Relaxed structures from a DFT study of rutile GeO2 (P42/mnm) with Sn on 4.17% of the Ge sites (1.5×10²¹ cm⁻³); periodic array of neutral dopants, at the undoped r2SCAN lattice

They can include metastable forms, forms that only their symmetry keeps from distorting, and reference structures, such as a clean host or a free molecule. Many lattices were held, and may come from another functional.

A doped cell (23 Ge, 48 O and 1 Sn atoms), relaxed in r2SCAN on the undoped crystal's lattice:
72
Lattice="0 8.8233 0 -8.8233 0 0 4.4117 4.4117 8.6103" pbc="T T T"
O -3.04 1.331 0.001
O -7.404 1.418 0.001
O -1.334 3.035 0.001
O -5.733 3.089 0.001
Ge -4.413 4.409 0.001
Ge -0.001 4.409 0.001
O -3.093 5.73 0.001
O -7.492 5.783 0.001
O -1.421 7.4 0.001
O -5.786 7.488 0.001
Ge -4.413 8.821 0.001
Sn -0.001 8.821 0.001
O -5.26 0.863 1.438
Ge -6.589 2.233 1.446
O -7.959 3.562 1.437
O -3.556 3.552 1.434
O -5.271 5.266 1.434
O -0.867 5.256 1.438
Ge -2.237 6.585 1.446
O -3.566 7.956 1.438
Ge -2.219 2.215 1.452
Ge -6.607 6.603 1.453
O -0.894 0.889 1.556
O -7.933 7.929 1.556
O -5.752 3.07 2.875
O -1.362 3.08 2.882
Ge -4.413 4.409 2.86
Ge -0.001 4.409 2.875
O -3.074 5.749 2.875
O 1.36 5.738 2.882
O -5.742 7.46 2.882
O -1.361 7.461 2.874
Ge -4.413 8.821 2.875
Ge -0.001 8.821 2.924
O -3.085 10.183 2.882
O 1.358 10.181 2.874
O -3.556 3.552 4.285
O 0.858 3.551 4.306
O -5.271 5.266 4.285
O -0.86 5.268 4.306
Ge -2.207 6.615 4.306
Ge 2.205 6.615 4.306
O -3.554 7.963 4.306
O 0.856 7.964 4.327
O -5.272 9.679 4.306
O -0.859 9.678 4.327
Ge -2.207 11.027 4.306
Ge 2.205 11.027 4.306
O -5.772 3.049 5.738
O -1.33 3.048 5.73
Ge -4.413 4.409 5.688
Ge -0.001 4.409 5.737
O -3.053 5.769 5.738
O 1.327 5.771 5.73
O -5.774 7.492 5.73
O -1.34 7.481 5.737
Ge -4.413 8.821 5.737
O -3.052 10.15 5.73
O 1.338 10.16 5.737
Ge -0.001 8.821 5.752
O 3.518 5.301 7.055
O -3.52 12.341 7.055
O -0.848 5.274 7.174
Ge -2.177 6.645 7.166
Ge 2.192 6.628 7.16
O -3.547 7.974 7.174
O 0.856 7.964 7.178
O -0.859 9.678 7.178
O 3.545 9.668 7.174
Ge -2.195 11.015 7.16
Ge 2.174 10.997 7.166
O 0.846 12.368 7.174
